DFT results

Compound & Space group & System & experiment & Method & Average volume per atom [Å3/atom] \\
\hline
Nb$_{2}$Sr$_{2}$O$_{7}$ & Cmcm, #63 & spin polarization neglected & Nb2Sr2O7 (Cmc21): volume 13.58 Å³/atom (diffraction) & r2SCAN & 14 \\
Ca$_{3}$MgGa$_{6}$O$_{14}$ & R3m, #160 & - & - & HSE06 & 15 \\
Cr$_{3}$ScLi$_{4}$Si$_{4}$O$_{16}$ & P2, #3 & - & - & r2SCAN+U & 9 \\
ZnNiY$_{2}$ & Amm2, #38 & - & - & r2SCAN & 22 \\
Ta$_{3}$TiS$_{6}$ & P6$_{3}$/mcm, #193 & - & - & rev-vdW-DF2 & 18 \\
ZrOSe & P4/nmm, #129 & - & - & r2SCAN & 15 \\
ZrHfSr$_{2}$O$_{6}$ & P2$_{1}$/c, #14 & - & - & r2SCAN & 14 \\
InRu$_{2}$Sm$_{3}$ & Cmcm, #63 & - & - & rev-vdW-DF2 & 23 \\